Crystal; Space group; Case; Method; Result; measured
LiInSe₂ (LISe); Pna2₁, orthorhombic; -; HSEsol; "computed largest energy gap near the Fermi level 2.499 eV; computed E_LUMO − E_HOMO 2.499 eV"; band gap = 2.83 eV (300 K, UV-vis-NIR transmission)
4H-Au; P63/mmc; -; PBE; D(E) averaged from about 0.4 eV below to about 0.4 eV above EF 0.296 states/eV per atom; -
Si₃GeSn₂; Imm2, orthorhombic; (100)-oriented surface, 8.3 Å thick hydrogen-passivated film; PBE; computed bandgap energy 0.74 eV; -
SnGe; I-4m2; As substituting for Ge, under +1.5% of biaxial strain in the (001) plane, 12.5% As; PBEsol; "lattice constant a 4.385 angstrom; lattice parameter c 6.080 angstrom; average nearest-neighbor distance at the 4-coordinate dopant site 2.725 angstrom; volumetric strain based on volume per atom 0.808 %"; -